When weberite-type TaLa3O7 is calculated with r2SCANh, the ΔHf is -3.67 eV/atom.
When WSeS (tungsten sulfide selenide) (P-3m1, trigonal) is calculated with hybrid DFT (HSE06), the computed smallest valence-to-conduction band separation at the same k-point is 2.10 eV. As measured, WSeS (alloy, P63/mmc) has an optical gap of 1.77 eV (1 layer, micro-photoluminescence peak).
We ran r2SCAN+U on the (201) facet of W2Al2Cu3O12 (Pn-3, cubic) (remark: perhaps lowered by a distortion) and found that its surface formation energy is 1.61 J m-2.
We ran DFT (r2SCAN) on ZnCo2 (I4/mmm, tetragonal) and found that its G-modulus is 73 GPa and its tensile modulus is 191 GPa.
When BiV2O4 (Cc) is calculated with DFT (r2SCAN), the ΔHf is -2.19 eV/atom.
When the (122) facet of ordered Na0.2Li0.8Mg0.8Zn1.2AlTe4 (I-4, tetragonal) is calculated with DFT (r2SCAN), the surface formation energy is 0.35 J m-2.
When NaSr4GdAg6As6O24 (P-1, triclinic) is calculated with DFT (r2SCAN), the bulk elastic modulus is 77 GPa.
When Ga4TaZr (C2/m, monoclinic) is calculated with DFT (r2SCAN), the bulk elastic modulus is 127 GPa.
We ran DFT (r2SCAN) on Ni2SbTe (P-3m1, trigonal) and found that its bulk elastic modulus is 35 GPa.
When GaZn2W (P4/mmm, tetragonal) is calculated with DFT (r2SCAN), the mean atomic volume is 14.3 Å^3/atom.
We ran DFT (r2SCAN) on ReNaN2 (R3m, rhombohedral) and found that its magnetization M is 0.00 Bohr magnetons per atom.
When Sc2NiAl8 (P4/mmm) is calculated with DFT (r2SCAN), the computed Eg is 0.00 eV.
We ran r2SCAN+U on Mg3V2O8 (magnesium orthovanadate) (Cmce, orthorhombic) and found that its G-modulus is 71 GPa and its tensile modulus is 178 GPa.
When Sn3Cd4PbLi8Te16 (Pm, monoclinic) is calculated with r2SCAN+rVV10, the computed Eg is 0.76 eV.
We ran DFT (r2SCAN) on Al7YLaNaC7 (P3m1, trigonal) and found that its G-modulus is 87 GPa and its tensile modulus is 211 GPa.
We ran DFT (r2SCAN) on the (11-3) surface of CaHf15O31 (P1) and found that its surface formation energy is 1.15 J m-2.
We ran DFT (r2SCAN) on Cu3Mg8SbO12 (P-31m) and found that its mean atomic volume is 11.9 Å^3/atom.
When Lu12AuTa3O28 (P2, monoclinic) is calculated with r2SCANh, the ΔHf is -3.35 eV/atom.
We ran G0W0 with the Bethe-Salpeter equation (from r2SCAN) on W2KO4F5 (P2/c, monoclinic) and found that its energy of the lowest-lying direct excitonic state at the G₀W₀+BSE level is 4.20 eV and its computed exciton binding energy included in the optical gap is 2.38 eV.
We ran DFT (r2SCAN) on the (2-1-11) facet of Pt6Ir2Mo (P-31m, trigonal) and found that its surface formation energy is 1.86 J m-2.
We ran DFT (r2SCAN) on V3LaO9 (P21/m, monoclinic) and found that its mean specific surface energy of the Wulff polyhedron is 0.48 J m-2, its fractional area of the dominant set of symmetry-equivalent faces on the Wulff polyhedron is 32 %, its flatness of the crystal's equilibrium form is 1.4, its elongation of the equilibrium crystal shape is 1.03, its sphericity of the Wulff shape is 0.89 and its energy of formation for a particle 5 nanometres in size is -2.782 eV/atom.
We ran r2SCAN+rVV10 on the (10-1) facet of TlInO4H2 (P21/c, monoclinic) (remark: about 1.0 eV less on a face of like energy) and found that its ionization potential (semilocal DFT) is 7.07 eV and its semi-local DFT electron affinity (EA) is 6.02 eV.
When the (101) facet of InBi (indium monobismuthide) (P4/nmm, tetragonal) is calculated with rev-vdW-DF2, the surface formation energy is 0.42 J m-2.
When PaLa3O7 (Cmcm, orthorhombic) is calculated with r2SCAN+rVV10, the G-modulus is 64 GPa and the tensile modulus is 167 GPa.
When SnAl2ZnP4 (I-42m, tetragonal) is calculated with hybrid DFT (HSE06), the computed Eg is 2.01 eV.
When the (31-1) surface of Th2TiO6 (C2/c) is calculated with DFT (r2SCAN) (remark: perhaps lowered by a distortion), the surface formation energy is 1.07 J m-2.
We ran r2SCANh on Hg7Cu16RbGe7PS32 (P-42m, tetragonal) and found that its magnetization M is 0.00 Bohr magnetons per atom.
When the (001) facet of Re2NbTa4Se2 (I4/mmm, tetragonal) is calculated with rev-vdW-DF2, the workfunction is 4.51 eV.
When Cd2Cu6Sc2Ba3O5 (Pmm2, orthorhombic) is calculated with DFT (r2SCAN), the mean atomic volume is 17.2 Å^3/atom.
When the (112) facet of Zn3Sr2O5 (Immm, orthorhombic) is calculated with DFT (r2SCAN), the surface formation energy is 1.00 J m-2.
When CdHSF (P63mc) is calculated with r2SCAN+rVV10, the computed smallest valence-to-conduction band separation at the same k-point is 2.17 eV.
When La3In2Ga3O12 (Ia-3d) is calculated with DFT (r2SCAN), the mean atomic volume is 13.6 Å^3/atom.